First-principles data

monoclinic AgCNS by DFT-PBEsol → lattice constant a 9.183 Å, lattice constant b 7.818 Å, lattice constant c 7.798 Å [measured: a = 8.774, b = 7.972, c = 8.182 Å (X-ray diffraction, on the paper's own axes)]
Pb₆CdTe₇ (I4/mmm) by DD-PBE0 → theoretical largest gap near EF 0.605 eV, theoretical energy separation between the highest filled and lowest empty states 0.605 eV
Zr2Ti5N7 (I4/mmm) by DFT-HSE06 → mean density of states in a window of roughly ±0.4 eV centred on EF 0.315 states/eV per atom
Zr₂AuAl₂ (P4/mbm), (100) facet, 13.1 Å thick film by HISS+SOC → theoretical E_gap 0.0 eV
RbSnCl₃ (R3̄), Sn_Cl⁰ center, periodic cell with 30 atoms by DFT-r2SCAN → total magnetic moment per cell 1 μB, maximum local spin moment 0.316 μB
Co3Pd2Ni3 (Pmmm) by DFT-r2SCAN → mean density of states in a window of roughly ±0.4 eV centred on EF 0.909 states/eV per atom, spin polarization near the Fermi level -70.45 %, maximum local spin moment 2.072 μB
RhPdCuIn (F-43m), neutral Rh-on-Cu antisite, 32-atom cell by DFT-PBEsol → mean density of states in a window of roughly ±0.4 eV centred on EF 0.560 states/eV per atom
La₆Sn₂Te₃S (P1̄), Hᵢ⁰ center, 36-atom simulation cell, with respect to the elemental phases by r2SCAN+rVV10 (remark: doubtful: it includes the strain energy of another functional's geometry) → defect formation enthalpy ΔHf -0.3 eV